Within GGA-PBE, WMo₂C₃ in P6̄m2, no. 187 is found to have a density ρ of 10.93 g/cc, an average nearest-neighbour interatomic distance of 2.199 Å, a lattice parameter along the a axis of 2.917 Å, a c-axis length of 16.99 Å and a mean W-site bond distance (CN = 6) of 2.204 Å.
ZrCu₂Hg in Fm3̄m, no. 225 was studied in GGA-PBE, where its density ρ equals 10.55 g/cc, its average nearest-neighbour interatomic distance equals 2.777 Å, its lattice parameter along the a axis equals 6.413 Å and its mean Hg-site bond distance (CN = 8) equals 2.777 Å.
Within GGA-PBE, ZnY2Se4 in Fd-3m is found to have a density ρ of 4.845 g/cc, an average nearest-neighbour interatomic distance of 2.626 Å, a lattice parameter along the a axis of 11.53 Å and a mean Y-site bond distance (CN = 6) of 2.863 Å.
Within GGA-PBEsol, Ta2MoGeSi5 in Cm is found to have a density ρ of 8.661 g/cc, an average nearest-neighbour interatomic distance of 2.642 Å, a lattice parameter along the a axis of 8.715 Å, a cell length b of 3.253 Å, a c-axis length of 9.779 Å and a ∠(a, c) of the conventional cell of 111.9 deg.
Ni₄Cu₃Al₇ in P3m1, no. 156 was studied in GGA-PBEsol, where its density ρ equals 5.508 g/cc, its average nearest-neighbour interatomic distance equals 2.520 Å, its lattice parameter along the a axis equals 2.688 Å, its c-axis length equals 29.60 Å and its average distance from the Al site to its first coordination shell equals 2.729 Å.
Within GGA-PBEsol, NbSiC₂ in P6₃mc, no. 186 is found to have a density ρ of 4.944 g/cc, an average nearest-neighbour interatomic distance of 1.954 Å, a lattice parameter along the a axis of 3.202 Å, a c-axis length of 10.97 Å and a mean Nb-site bond distance (CN = 4) of 2.074 Å.
FeCoNi₆ in P4/mmm, no. 123 was studied in GGA-PBE, where its density ρ equals 8.796 g/cc, its average nearest-neighbour interatomic distance equals 2.494 Å, its lattice parameter along the a axis equals 3.529 Å, its c-axis length equals 7.078 Å and its mean Fe-site bond distance (CN = 12) equals 2.501 Å.
BaZnPF in P4/nmm was studied in GGA-PBE, where its density ρ equals 5.067 g/cc, its average nearest-neighbour interatomic distance equals 2.578 Å, its lattice parameter along the a axis equals 4.171 Å, its c-axis length equals 9.519 Å and its mean P-site bond distance (CN = 4) equals 2.521 Å. When it is measured, a = 4.156 Å (powder).
Within GGA-PBE, Co2SiO4 in Fd-3m (spins alternating (001) planes) is found to have a density ρ of 5.109 g/cc and an average nearest-neighbour interatomic distance of 1.786 Å. In the lab, Co2SiO4 (γ (spinel), Fd-3m) shows a density of 5.173 g/cm³ (296 K, X-ray diffraction).
Zr2SiGe in C2/m was studied in r²SCAN, where its density ρ equals 6.243 g/cc, its average nearest-neighbour interatomic distance equals 2.724 Å, its lattice parameter along the a axis equals 5.069 Å, its cell length b equals 3.965 Å, its c-axis length equals 7.545 Å and its ∠(a, c) of the conventional cell equals 96.59 deg.
Within r²SCAN, ZrHf₅C₆ in C2/m, no. 12 is found to have a density ρ of 11.65 g/cc, an average nearest-neighbour interatomic distance of 2.316 Å, a lattice parameter along the a axis of 10.39 Å, a cell length b of 4.646 Å, a c-axis length of 6.573 Å and a ∠(a, c) of the conventional cell of 108.4 deg.
InGa2N2As in P3m1 was studied in GGA-PBEsol, where its density ρ equals 6.112 g/cc, its average nearest-neighbour interatomic distance equals 2.041 Å, its lattice parameter along the a axis equals 3.555 Å, its c-axis length equals 8.867 Å and its mean N-site bond distance (CN = 4) equals 2.094 Å.
Within GGA-PBE, Ga₄NAs₃ in R3m, no. 160 is found to have a density ρ of 5.189 g/cc, an average nearest-neighbour interatomic distance of 2.293 Å, a lattice parameter along the a axis of 3.884 Å, a c-axis length of 38.04 Å and a mean N-site bond distance (CN = 4) of 2.214 Å.
B2 VRu in Pm-3m was studied in GGA-PBEsol, where its density ρ equals 9.627 g/cc, its average nearest-neighbour interatomic distance equals 2.573 Å, its lattice parameter along the a axis equals 2.971 Å and its mean Ru-site bond distance (CN = 8) equals 2.573 Å. In experiments on it, a = 3 Å (diffraction).
Within GGA-PBEsol, EuCd₂As₂ in P3̄m1, no. 164 is found to have a density ρ of 7.290 g/cc, an average nearest-neighbour interatomic distance of 2.775 Å, a lattice parameter along the a axis of 4.424 Å, a c-axis length of 7.077 Å and a mean Eu-site bond distance (CN = 6) of 3.059 Å. Measurements on it find a = 4.442, c = 7.333 Å (trigonal CaAl2Si2-type, single crystal, 300 K, single-crystal X-ray diffraction).
Pb₃HfTi₂O₉ in Cmmm, no. 65 was studied in GGA-PBEsol, where its density ρ equals 9.063 g/cc, its average nearest-neighbour interatomic distance equals 2.091 Å, its lattice parameter along the a axis equals 5.631 Å, its cell length b equals 16.89 Å, its c-axis length equals 4.006 Å and its mean Hf-site bond distance (CN = 6) equals 2.046 Å.
GaAl₄P₅ in Imm2, no. 44 was studied in GGA-PBEsol, where its density ρ equals 2.706 g/cc, its average nearest-neighbour interatomic distance equals 2.365 Å, its lattice parameter along the a axis equals 3.867 Å, its cell length b equals 19.32 Å, its c-axis length equals 5.462 Å and its mean P-site bond distance (CN = 4) equals 2.367 Å.
GeSiO₄ in P3, no. 143 (P3-type order, 62% pairs of dissimilar atoms) was studied in GGA-PBE, where its density ρ equals 2.661 g/cc, its average nearest-neighbour interatomic distance equals 1.659 Å, its lattice parameter along the a axis equals 5.150 Å and its c-axis length equals 17.90 Å.
ZrNiSi₄ in R3̄m, no. 166 was studied in GGA-PBEsol, where its density ρ equals 4.710 g/cc, its average nearest-neighbour interatomic distance equals 2.372 Å, its lattice parameter along the a axis equals 3.676 Å, its c-axis length equals 23.70 Å and its mean Zr-site bond distance (CN = 8) equals 2.761 Å.
Within GGA-PBE, SnSi₃O₈ in Immm, no. 71 is found to have a density ρ of 4.996 g/cc, an average nearest-neighbour interatomic distance of 1.812 Å, a lattice parameter along the a axis of 5.681 Å, a cell length b of 6.118 Å, a c-axis length of 6.330 Å and a mean Sn-site bond distance (CN = 6) of 2.014 Å.
CdHgS₂ in C2, no. 5 was studied in GGA-PBE, where its density ρ equals 6.563 g/cc, its average nearest-neighbour interatomic distance equals 2.460 Å, its lattice parameter along the a axis equals 20.40 Å, its cell length b equals 4.152 Å, its c-axis length equals 7.202 Å and its ∠(a, c) of the conventional cell equals 110.2 deg.
Within PBE+D3(BJ), H₃GaO₃ in P2₁/c, no. 14 is found to have a density ρ of 3.639 g/cc, an average nearest-neighbour interatomic distance of 1.130 Å, a lattice parameter along the a axis of 4.762 Å, a cell length b of 8.992 Å, a c-axis length of 5.266 Å and a ∠(a, c) of the conventional cell of 102.2 deg. As measured, H3GaO3 (söhngeite, Im-3) has a density of 3.84 g/cm³ (measured specific gravity).
double perovskite Cs₂AgInF₆ in Fm3̄m, no. 225 (under uniaxial strain of -1.5% in the [001] direction) was studied in r²SCAN, where its density ρ equals 5.409 g/cc, its average nearest-neighbour interatomic distance equals 2.338 Å, its shortest bond length from Ag to its first coordination sphere equals 2.375 Å, its longest Ag bond length in the first coordination shell equals 2.461 Å and its ⟨ε⊥⟩ equals 0.550 %.
Within GGA-PBEsol, Re₃Rh₅ in Pmm2, no. 25 is found to have a density ρ of 16.09 g/cc, an average nearest-neighbour interatomic distance of 2.659 Å, a lattice parameter along the a axis of 2.706 Å, a cell length b of 4.327 Å, a c-axis length of 9.460 Å and a mean Rh-site bond distance (CN = 12) of 2.694 Å.
LiNbS₃ in Cc, no. 9 (under 16 GPa pressure) was studied in GGA-PBEsol, where its density ρ equals 4.232 g/cc, its average nearest-neighbour interatomic distance equals 2.276 Å and its min. NN distance for Nb equals 2.269 Å.
B2 NiMn was studied in GGA-PBE, where its density ρ equals 7.580 g/cc, its average nearest-neighbour interatomic distance equals 2.529 Å, its lattice parameter along the a axis equals 2.920 Å and its mean Mn-site bond distance (CN = 8) equals 2.529 Å. As measured, it has a = 2.98 Å (diffraction).
fcc palladium was studied in GGA-PBE, where its density ρ equals 11.56 g/cc, its average nearest-neighbour interatomic distance equals 2.786 Å, its lattice parameter along the a axis equals 3.939 Å and its mean Pd-site bond distance (CN = 12) equals 2.786 Å. Measurements on it find a density of 12.02 g/cm³ (cubic, 293 K) and a = 3.89 Å (cubic).
LiNb₂O₅ in Pmmn, no. 59 was studied in PBE+D3(BJ), where its density ρ equals 4.611 g/cc, its average nearest-neighbour interatomic distance equals 1.913 Å, its lattice parameter along the a axis equals 4.062 Å, its cell length b equals 12.15 Å, its c-axis length equals 3.981 Å and its average distance from the Nb site to its first coordination shell equals 1.798 Å.
SnRuN2 in R3m was studied in rev-vdW-DF2, where its density ρ equals 6.756 g/cc, its average nearest-neighbour interatomic distance equals 2.010 Å, its lattice parameter along the a axis equals 3.234 Å, its c-axis length equals 20.17 Å and its mean Sn-site bond distance (CN = 3) equals 2.185 Å.
fluorite-type platinum dialuminide was studied in GGA-PBE, where its density ρ equals 7.874 g/cc, its average nearest-neighbour interatomic distance equals 2.574 Å, its lattice parameter along the a axis equals 5.945 Å and its mean Al-site bond distance (CN = 4) equals 2.574 Å. In the lab, it shows a density of 7.963 g/cm³ (X-ray) and a = 5.92 Å (cF12).
In2O in Pn-3m was studied in GGA-PBEsol, where its density ρ equals 6.484 g/cc, its average nearest-neighbour interatomic distance equals 2.170 Å, its lattice parameter along the a axis equals 5.011 Å and its mean In-site bond distance (CN = 2) equals 2.170 Å. When In2O (phase not stated) is measured, the density is 6.99 g/cm³.
Within GGA-PBEsol, Ge3STe2 in I4/mmm is found to have a density ρ of 5.918 g/cc, an average nearest-neighbour interatomic distance of 2.757 Å, a lattice parameter along the a axis of 4.068 Å and an average distance from the Ge site to its first coordination shell of 2.819 Å.